First-principles data

We ran revPBE on D03 Fe3Si and found that its compressional wave velocity vp is 6.72 km/s, its transverse speed of sound is 3.51 km/s and its TD is 512 K. Measurements on Fe3Si (Fm-3m) find a Debye temperature of 501 K (from elastic constants at 0 K).
We ran revPBE on PbTaSe2 in P-6m2 and found that its unit cell dimension a is 3.506 Å and its cell parameter along the c axis is 9.587 Å. Measurements on it find a = 3.45, c = 9.35 Å (alpha phase, hexagonal, X-ray diffraction).
When fluorite TbO2 in Fm-3m is calculated with PET-OMat (a learned potential that was trained on PBE), at its own relaxed structure and not DFT's (remark: in space group I4/mmm), the V/N is 13.6 Å³ per atom. In experiments on it, the volume is 11.81 Å³/atom (diffraction).
When WOF4 in P-1 is calculated with HSE06+D3 (remark: D3 may have made this false), the ΔEf is -2.56 eV atom⁻¹. In the lab, WOF4 (C2/m) shows a formation enthalpy of -1407 kJ/mol (298 K).